First-principles data

[DFT (PBEsol)] rhombohedral Al5N2P2Sb (R3m, #160) (remark: doubtful): DOS within ~0.2 eV of EF = 0.180 states/eV per atom
[DFT (PBEsol)] trigonal tantalum niobium molybdenum phosphide (TaNb2MoP4) (P3m1, #156), at the lattice parameters of TaW2MoP4: DOS within ~0.2 eV of EF = 0.311 states/eV per atom
[DFT (PBEsol)] tetragonal intermetallic Zr4TiGa (P4/mmm, #123): atomic volume = 20.1 Å³ per atom
[DFT (PBEsol)] Ba2SrIn (P4mm): formation energy from the elements = -0.22 eV atom⁻¹
[WC] tetragonal CaIr2SiGe (I4mm, #107), (100) in-plane biaxial strain of +1%: DOS within ~0.2 eV of EF = 0.277 states/eV per atom
[MACE-MPA-0 (machine-learned potential)] hexagonal zirconium zinc nitride (Zr2ZnN) (P63/mmc, #194): formation energy from the elements = -0.99 eV atom⁻¹
[vdW-DF-cx] La2PBr2 (C2/m): DOS within ~0.4 eV of EF = 0.311 states/eV per atom
[PET-OMAD-S (machine-learned potential)] orthorhombic Ca3S2Se (Immm, #71): formation energy from the elements = -2.16 eV atom⁻¹
[DFT (PBEsol)] tetragonal GaAsSiO (P4/nmm, #129): formation energy from the elements = -0.49 eV atom⁻¹
[r2SCAN+rVV10] Y2HfNiCu2Al3 (Amm2): calculated VBM–CBM gap = 0.00 eV
[SevenNet-0 (machine-learned potential)] rutile IrO2, uniaxially strained by -1% along [100]: atomic volume = 11.0 Å³ per atom; vs experimental value: unstrained IrO2 (P42/mnm): volume 10.68 Å³/atom (diffraction)
[optB88-vdW] CaZnSn (P63/mmc): atomic volume = 24.7 Å³ per atom; vs experimental value: CaZnSn (P63mc): volume 23.86 Å³/atom (diffraction)